Simulation summary

## Li₆S₂Se (I4/mmm, tetragonal), (001)-plane biaxial strain: -1.5%
HSE06 results
calculated direct gap E_g,dir: 4.403 eV

## KLi₂F₃ (Immm, orthorhombic), (010)-plane biaxial strain: +1.6%
LDA (VWN) results
calculated direct gap E_g,dir: 6.795 eV

## Cu₃Sc₃SiSe₈ (P4̄, tetragonal)
PBEsol+U results
calculated direct gap E_g,dir: 1.846 eV

## NaLiBe₂Sb₂ (P3̄m1, trigonal), ε_[112̄0] = +3.6%, uniaxial
PBEsol results
calculated direct gap E_g,dir: 1.077 eV

## Cs₂SeI₄ (I4/mmm, tetragonal), (001) in-plane biaxial strain of +3%, no out-of-plane cell relaxation
r2SCAN+D4 results
calculated direct gap E_g,dir: 1.855 eV

## RbPbIrH6 (P3m1)
HSE06 results
calculated direct gap E_g,dir: 3.145 eV

## Mg₂ZnSSe₂ (P3m1, trigonal), with the lattice vectors of Cd₂ZnSSe₂
M06-SX results
calculated direct gap E_g,dir: 2.855 eV

## Li4RaSb2 (R-3m), -1% biaxial strain in the (0001) plane
HSE06 results
calculated direct gap E_g,dir: 1.423 eV
ΔE vs. the undeformed cell: 1.292 meV per atom
average in-plane stress (σ_xx + σ_yy)/2 (tensile > 0): -0.834 GPa

## wurtz-stannite Ag₂CdSiS₄, (010)-plane biaxial strain: -1.2%
HSE06 results
calculated direct gap E_g,dir: 2.251 eV
lab value: unstrained Ag2CdSiS4 (Pmn21): band gap = 2.56 eV (powder, diffuse reflectance)

## CsKBr2 (R-3m), at 3 GPa
HSE06 results
calculated direct gap E_g,dir: 5.839 eV

## LaAgCdSb₂ (P3m1, trigonal)
SCAN results
calculated direct gap E_g,dir: 0.576 eV

## ordered ZnSe₀.₇₅Te₀.₂₅ (Pmm2, orthorhombic)
r2SCAN+D3(BJ) results
calculated direct gap E_g,dir: 1.554 eV

## HgSc₂Se₂Te₂ (C2, monoclinic), with the lattice vectors of HgGa₂Se₂Te₂
evGW0@r2SCAN results
calculated direct gap E_g,dir: 2.622 eV

## SiGe4 (R3m)
HISS results
calculated direct gap E_g,dir: 1.391 eV
lab value: Si0.2Ge0.8 (hexagonal (lonsdaleite, 2H) random alloy, P63/mmc): band gap = 0.57 eV (nanostructure, 4 K, photoluminescence)

## LaTeBr (P4/nmm, tetragonal)
LC-ωPBE results
calculated direct gap E_g,dir: 5.589 eV

## PdHgF₆ (R3̄, rhombohedral), with the lattice vectors of NiHgF₆
r²SCAN results
calculated direct gap E_g,dir: 2.216 eV

## GaAl₂Sb₃ (P3m1, trigonal), at 8 GPa
evGW0@r2SCAN results
calculated direct gap E_g,dir: 1.937 eV

## BiP₃S₂Te₄ (R3m, rhombohedral)
HISS results
calculated direct gap E_g,dir: 0.370 eV

## GaAl₅P₅As (Cm, monoclinic), (001)-plane biaxial strain: +1%
HSE06 results
calculated direct gap E_g,dir: 2.566 eV

## Mg₂Si₂PSbAs₂ (C2, monoclinic), (001)-plane biaxial strain: +3%
HSE06 results
calculated direct gap E_g,dir: 1.558 eV

## Be₂CdSSe₂ (Cmc2₁, orthorhombic), with the lattice vectors of Be₂ZnSSe₂
r2SCAN+rVV10 results
calculated direct gap E_g,dir: 3.345 eV

## Na₂H₂ClF₃ (Pm, monoclinic), (001) in-plane biaxial strain of +4.5%, no out-of-plane cell relaxation
HSE06 results
calculated direct gap E_g,dir: 6.158 eV
ΔE vs. the undeformed cell: 7.688 meV per atom
average in-plane stress (σ_xx + σ_yy)/2 (tensile > 0): 1.641 GPa

## CsK₂ScP₂O₈ (P3̄m1, trigonal)
HSE06 results
calculated direct gap E_g,dir: 6.310 eV

## Ba2ZrGeO6 (P4/mmm), on the lattice of Ba2ZrSnO6
B1WC results
calculated direct gap E_g,dir: 2.880 eV